Calculations on L21 TiCu2Al ((001) biaxial strain, ε = +0.8%) with DFT-HSE06 yield an electronic density of states near the Fermi level (within about 0.2 eV) of 0.332 states/eV per atom, an average electron speed at the Fermi level of 6.515 10⁵ m/s, a ΔE vs. the undeformed cell of 0.396 meV atom⁻¹ and an avg. in-plane stress (+ = tension) of 0.586 GPa.
Calculations on LuZrCu2Ga2 (space group P-6m2) with PET-MAD-S 1.6 (machine-learned potential) yield a ΔEf of -0.54 eV per atom.
Calculations on Co2AlGe (space group P4/mmm) with SevenNet-0 (machine-learned potential) yield an incompressibility of 190 GPa.
With revTPSS, we obtain for AuCu2Zn (space group P4/mmm) an electronic density of states near the Fermi level (within about 0.2 eV) of 0.302 states/eV per atom and an average electron speed at the Fermi level of 10.03 10⁵ m/s.
Calculations on ordered Ta0.5Nb0.5Ni (space group P4/mmm) with DFT (LDA) yield a volume of 13.6 Å³ per atom.
Calculations on Ni2In-type Mg2Sn (space group P63/mmc) with TM yield an electronic density of states near the Fermi level (within about 0.2 eV) of 0.407 states/eV per atom.
With PET-MAD-S 1.6 (machine-learned potential), we obtain for ordered Cd0.5Hg0.25Zn0.25S (space group R3m) a lowest zone-center optical phonon frequency (negative if imaginary) of 24.11 cm-1, a κl,avg (300 K) of 1.476 W/(m K), a lattice thermal conductivity perpendicular to the c axis at 300 K of 1.870 W/(m K), a c-axis component of the lattice thermal conductivity tensor at 300 K of 0.687 W/(m K) and an orientation-averaged phonon thermal conductivity at 300 K for isotopically pure material of 1.500 W/(m K).
With PET-OMat-S+D3(BJ) (machine-learned potential), we obtain for TeO3 (space group Pnnm) a lowest zone-center optical phonon frequency (negative if imaginary) of 77.25 cm-1.
Calculations on MgZr2Au3 (space group P4/mmm) (cell parameters taken from MgTi2Au3) with DFT-PBEsol yield a lowest zone-center optical phonon frequency (negative if imaginary) of 75.10 cm-1.
With DFT-r2SCAN, we obtain for Sn2Ge4SiC (space group Fmm2) (+2.4% uniaxial strain along [001]) (remark: without LO-TO splitting) an ω_max(Γ) of 543 cm-1.
With DFT (LDA), we obtain for MgZnO2 (space group P4/mmm) a calculated direct band gap of 2.878 eV. Experimentally, MgZnO2 (alloy, P63mc) has a band gap of 4.5 eV (film).
With DFT-r2SCAN, we obtain for RhAl4 (space group R-3m) an electronic density of states near the Fermi level (within about 0.2 eV) of 0.470 states/eV per atom.
With DFT-HSE06, we obtain for Li2IrIn (space group F-43m) a volume of 15.3 Å³ per atom. Experimentally, Li2IrIn (Fm-3m) has a volume of 17.01 Å³/atom (diffraction).
With r2SCAN+rVV10, we obtain for SnGe3Se3Te (space group Pm) (-1.6% biaxial strain in the (001) plane) a largest Ge–ligand distance in the first coordination shell of 2.763 Å and a relative change in the (001) interplanar spacing of 0.752 %.
With PET-OMAD-S+D3(BJ) (machine-learned potential), we obtain for BSeCl (space group Amm2) (uniaxially strained by +2% along [010]) (remark: doubtful: it relaxed to a cell whose proportions differ from the given one's by over 8%) a lowest zone-center optical phonon frequency (negative if imaginary) of 62.98 cm-1.
Calculations on Pb4O2F2IBr (space group Cmm2) with DFT-PBEsol yield an incompressibility of 36 GPa.
With DFT-r2SCAN, we obtain for CsCuI2 (space group P4/nmm) a ΔEf of -1.05 eV per atom.
Calculations on CdS (space group R3m) ((0001) biaxial strain, ε = +1.5%) with DFT-HSE06 yield a calculated direct band gap of 2.098 eV, a ΔE vs. the undeformed cell of 3.477 meV atom⁻¹ and an avg. in-plane stress (+ = tension) of 1.444 GPa. In the lab, unstrained CdS (wurtzite, P63mc) shows a band gap of 2.45 eV (direct).
Calculations on YPdAu4 (space group R3m) with DFT-r2SCAN yield a lattice parameter along the a axis of 5.436 Å, a lattice constant c of 13.33 Å, a mass density of 14.36 g/cm3 and an avg. NN distance rNN of 2.864 Å.
Calculations on SO3 (space group P21/c) (+2% biaxial strain in the (010) plane) with r2SCAN+D3(BJ) yield a lattice parameter along the a axis of 6.217 Å, a cell length b of 4.036 Å, a lattice constant c of 9.133 Å, a mass density of 2.468 g/cm3, an avg. NN distance rNN of 1.463 Å and a minimum distance from O to its nearest neighbors of 1.408 Å. In experiments on SO3 (P21/c), a = 6.2, b = 4.06, c = 9.31 Å (X-ray diffraction, on the paper's own axes). In experiments on unstrained SO3 (asbestos-like form, P21/c), the density is 2.42 g/cm³.
With PET-MAD-S 1.6 (machine-learned potential), we obtain for Zn2PbSiSbP3 (space group P1) a ΔEf of -0.14 eV per atom.
With PET-OMat-S (machine-learned potential), we obtain for Ru2NiAl3 (space group Cmmm) a volume of 13.1 Å³ per atom.
Calculations on CaCo2Ge2 (space group I4/mmm) with DFT-PBEsol yield a volume of 15.6 Å³ per atom.
With DFT-HSE06, we obtain for CoNiZn2 (space group P4/mmm) an incompressibility of 162 GPa.